Computed values

crystal	space group	system	functional	remark	result	observed
PtAu$_2$Zn	P4mm	Al$_\text{Zn}$ defect, 12.5% Al substitution	BEEF-vdW	-	mean density of states in a window of roughly ±0.4 eV centred on E$_F$ 0.320 states/eV per atom	-
BaCaZnNSb	P21/m	-	WC	-	harmonic mean of the directional hole effective masses 0.194 m_e; mixing enthalpy with respect to P21/m Ca$_2$ZnNSb and P21/m Ba$_2$ZnNSb -16.15 meV atom⁻¹	-
Rh5Ni	-	(110) film, about 8 Å thick ({100} on the underlying cubic axes), with Pd for the outermost Ni	DFT (r2SCAN)	-	mean density of states in a window of roughly ±0.2 eV centred on E$_F$ 1.885 states/eV per atom	-
SmN	Fm-3m	-	HISS	doubtful: the run may have ended in a false, metastable or unconverged electronic or spin state	calculated band gap E$_g$ 0.00 eV	SmN (Fm-3m): optical gap 1.3 eV (give or take 0.1, at an unstated temperature, by optical reflection and transmission, on a polycrystalline film)
Sc$_5$RhPd$_4$(101) slab	P4/mmm	film 12.8 angstroms in thickness	hybrid DFT (HSE06)	-	calculated band gap E$_g$ 0.00 eV	-
TaVB$_3$(001) slab	Cmcm	film 7.6 angstroms in thickness	DFT (r2SCAN)	-	mean density of states in a window of roughly ±0.2 eV centred on E$_F$ 0.278 states/eV per atom	-
Rb$_2$CdNiF$_6$	Fm-3m	-	hybrid DFT (HSE06)	not the ground state	VRH Poisson's ratio 0.296; longitudinal wave velocity of the polycrystalline aggregate 4.799 km/s; S-wave velocity of the polycrystalline material 2.584 km/s; Debye temperature derived from elastic moduli 344.5 K	-
Pt$_2$Pd$_3$Cu(110) slab	P4/mmm	film 3.9 angstroms in thickness	DFT (r2SCAN)	-	mean nearest-neighbor separation 2.615 angstrom; slab thickness between the outermost nuclei 2.097 angstrom; shortest nearest-neighbor distance 2.545 angstrom	-
TiPt$_3$Si$_3$Ge	Pm	neutral V$_\text{Si}$ defect (next to 5 Pt, 2 Si and 1 Ti), 32-atom simulation cell, with respect to the elemental phases	PET-OMat-S (machine-learned potential)	-	formation energy 0.78 eV	-
W$_2$IrCo	P4/mmm	neutral Ir$_\text{W}$ defect, 32-atom simulation cell, with respect to the elemental phases	PET-OMat-S (machine-learned potential)	-	formation energy -0.07 eV	-
ordered Mg$_{0.4}$Cd$_{0.6}$Se$_{0.6}$Te$_{0.4}$	Cm	neutral V$_\text{Te}$ defect (next to 1 Cd and 3 Mg), 30-atom supercell	PBEsol0	-	calculated largest E$_g$ near the Fermi energy 1.544 eV; calculated occupied-unoccupied gap 1.544 eV	-
BaAg$_2$Ge$_2$	I4/mmm	Ga$_\text{Ge}$ defect, 10% Ga substitution	hybrid DFT (HSE06)	-	mean density of states in a window of roughly ±0.4 eV centred on E$_F$ 0.324 states/eV per atom	-
TiTa$_5$	P2$_1$/m	Mo$_\text{Ti}$ defect, 1 out of 4	hybrid DFT (HSE06)	-	substitutional energy -0.68 eV	-
wolframite-type NiMoO4	P2/c	Ga substituting for Ni, 1 in 4	r2SCAN+rVV10	not the ground state	substitutional energy -1.32 eV	-
BaIrP	Cmce	(001) surface, 11.5 Å film	hybrid DFT (HSE06)	doubtful: it includes the strain energy of another functional's geometry	specific surface energy 1.45 J m-2	-
ordered Sn$_{0.5}$Ge$_{0.25}$Si$_{0.25}$(001) slab	P2$_1$/m	hydrogen-terminated film, 7.0 Å thick	hybrid DFT (HSE06)	-	calculated direct gap E$_g$,dir 1.369 eV	-
Pd$_4$AuAl	C2/m	neutral H$_\text{i}$ defect, 36-atom supercell	r2SCAN+SOC	-	mean density of states in a window of roughly ±0.4 eV centred on E$_F$ 0.460 states/eV per atom	-
Ti$_3$Se$_2$	I4/mmm	2D form, 2L	rVV10	-	mean density of states in a window of roughly ±0.2 eV centred on E$_F$ 0.522 states/eV per atom	-
AsP5	-	neutral P vacancy (site 4 of 5) in a sheet, 30-atom cell	sX-LDA	doubtful	E$_{vac}$ − E$_{VBM}$ 5.58 eV	-
Sc$_2$InS(11-20) slab	R-3m	film 3.5 angstroms in thickness	hybrid DFT (HSE06)	doubtful: it includes the strain energy of another functional's geometry	specific surface energy 1.19 J m-2	-
TiTaMo$_2$Co$_{12}$	P-6m2	neutral Ti$_\text{Mo}$ defect, 48-atom supercell	DFT (r2SCAN)	-	mean density of states in a window of roughly ±0.4 eV centred on E$_F$ 0.878 states/eV per atom	-
SrCu3Si2	P63/mmc	(10-10) surface, 3.5 Å film	DFT (r2SCAN)	-	specific surface energy 1.19 J m-2	-
La$_5$Ga$_2$(001) slab	C2/c	film 13.0 angstroms in thickness	DFT-PBEsol	-	mean density of states in a window of roughly ±0.2 eV centred on E$_F$ 1.335 states/eV per atom	-
Hf5Se4	I4/m	I substituting for Se, 1 in 12	DFT (r2SCAN)	-	unit-cell parameter a 10.46 angstrom; unit-cell parameter c 3.517 angstrom; mean dopant-site bond length (CN = 6) 2.979 angstrom; relative change in mean atomic volume 0.968 %	-
AgC$_4$N$_3$	Ima2	-	r2SCAN+rVV10	-	unit-cell parameter a 7.866 angstrom; unit-cell parameter c 6.378 angstrom	a = 8.008, b = 10.072, c = 6.228 Å (single crystal, 250 K, single-crystal X-ray diffraction, on the paper's own axes)
Hf$_3$In	P6$_3$/mmc	-	DFT-PBEsol	-	enthalpy of formation -0.17 eV atom⁻¹	-
RuO$_3$	P6$_3$22	Cl$_\text{O}$ defect, 1 out of 18	OFR2	-	mean density of states in a window of roughly ±0.4 eV centred on E$_F$ 0.508 states/eV per atom	-
InBN$_2$(110) slab	I-42d	film 6.3 angstroms in thickness	DFT (r2SCAN)	-	electron affinity (EA) 4.13 eV	-
Al$_6$P$_4$AsSb	Pm	neutral As$_\text{i}$ defect, 48-atom supercell	DFT (r2SCAN)	-	greatest distance moved by any host atom 1.142 angstrom	-
CaBi2F8	I4/mmm	-	r2SCAN+SOC	doubtful: it includes the strain energy of another functional's geometry	enthalpy of formation -2.87 eV atom⁻¹	-
A15 V3Pt	Pm-3n	Cu substituting for Pt, 1 in 8	hybrid DFT (HSE06)	doubtful: it includes the strain energy of another functional's geometry	substitutional energy 2.45 eV	-
YRh$_7$	Fm-3m	Cu$_\text{Rh}$ defect (next to 12 Rh), 1 out of 28	optB88-vdW	doubtful: it includes the strain energy of another functional's geometry	substitutional energy 0.66 eV	-